First-principles data

At the DFT-PBE level, N substituting for O in alpha-quartz GeO2 [P3121] (1 in 18) shows a substitution energy of 4.52 eV.

According to DFT-PBE, a B2 CoAl(110) slab [Pm-3m] (6.0 Å thick film) has a density of states within about 0.2 eV of the Fermi level of 0.845 states/eV per atom.

At the DFT-PBEsol level, a neutral copper interstitial defect (Cuᵢ) in ordered MgS₀.₈Te₀.₂ [R-3m] (supercell size: 30 atoms) shows a largest shift of a host atom of 0.196 Å.

At the rev-vdW-DF2 level, a 2D sheet of WSeTe [P-3m1] (4-layer-thick film) shows a calculated band gap of 0.69 eV.

At the PBE+D3(BJ) level, Lu₂AlGaO₆ [R3] (remark: doubtful: it includes the strain energy of another functional's geometry) shows an energy of mixing from LuAlO3 and LuGaO3 in the R32 structure of -3.868 meV/atom.

According to DFT-PBEsol, a rocksalt KCl(001) slab [Fm-3m] (12.5 Å thick film) has a mean distance to the nearest neighbour of 3.100 Å and a distance between the film's outermost nuclei of 9.378 Å.

At the DFT-PBE level, the (100) surface of Ti3Pt3Ge2Si [I-4m2] (4.2 Å film) shows a mean distance to the nearest neighbour of 2.488 Å, a distance between the film's outermost nuclei of 3.725 Å and a shortest distance between two atoms of 2.385 Å.

At the DFT-PBE level, AlB2-type YB₂ (remark: doubtful: it includes the strain energy of another functional's geometry) shows a formation energy of -0.57 eV/atom.

In experiments on Cu2O (Pn-3m), the electron affinity is 3.1 eV (approximate value). At the DFT-PBE level, the (111) face of cuprite (Cu₂O) (7.5 Å thick film) shows an electron affinity of 4.33 eV.

Experiment gives SnSSe (alloy, P-3m1) a band gap of 1.59 eV (nanostructure, diffuse reflectance). According to PBE0@PBE, a 2D sheet of Janus SnSSe (1 ML) has a calculated band gap of 2.32 eV.

According to LAK, a hafnium-on-yttrium substitution (Hf_{Y}) in YRu₂Si₂ [I4/mmm] (substituted fraction x = 1/5) has a density of states within about 0.4 eV of the Fermi level of 0.436 states/eV per atom.

According to PBEsol+D3(BJ), a CuPt-ordered In₀.₅Ga₀.₅P(11-20) slab (8.0 Å thick film) has an ionization energy of 5.34 eV.

At the DFT-PBE level, a matlockite-type SrFBr(100) slab [P4/nmm] (6.3 Å thick film) shows an ionization energy of 5.71 eV.

At the DFT (LDA) level, a gallium-on-aluminum substitution (Ga_{Al}) in NaAlSi [P4/nmm] (substituted fraction x = 1/8) (remark: doubtful: it includes the strain energy of another functional's geometry) shows a substitution energy of 0.21 eV.

At the DFT-PBE level, a neutral Al-on-Zr antisite (15-fold site) in Zr3AlN [Cmcm] (30-atom cell) shows a largest shift of a host atom of 0.078 Å.

At the HSEsol level, a (100) thin film of ordered Hf₀.₅Ti₀.₅O₂ (~12 Å thick, indexed on the ordered crystal's axes) shows a calculated smallest direct gap of 5.251 eV.

Experimentally, Pb (Fm-3m) has a volume of 30.33 Å³/atom (diffraction). According to DFT-PBE, Pb [Fm-3m] has a volume of 31.8 Å³/atom.

At the DFT-PBE level, HfZrGe₄Si₂O₁₆ [C2/m] (remark: doubtful: it includes the strain energy of another functional's geometry) shows an energy of mixing from HfGe2SiO8 and ZrGe2SiO8 in the P2/m structure of 0.143 meV/atom.

According to vdW-DF2, a 2D sheet of r-BN (2-layer-thick film) has a mean electron effective mass of 0.53 m_e.

According to PBE+D3(BJ), neutral selenium on the sulfur site (Se_{S}) in ordered PtS₀.₅Se₁.₅ [P3m1] (supercell size: 24 atoms) has a density of states within about 0.4 eV of the Fermi level of 0.238 states/eV per atom.

According to HSE06@PBE, an InAl₂P₂As(010) slab [Imm2] (12.0 Å thick film) has a calculated smallest direct gap of 2.197 eV.

At the WC level, the (110) face of tetrataenite (NiFe) (5.2 Å thick film) shows a net magnetic moment of 1.77 μB/atom.

According to PET-OMAD-S (machine-learned potential), a neutral In vacancy in Ag6ZnIn [P4/mmm] (32-atom cell, from the pure elements) has a formation energy of 1.12 eV.

At the PBE+D3(BJ) level, V₂WMoS₈ [Pmm2] (remark: doubtful) shows a density of states within about 0.4 eV of the Fermi level of 0.460 states/eV per atom.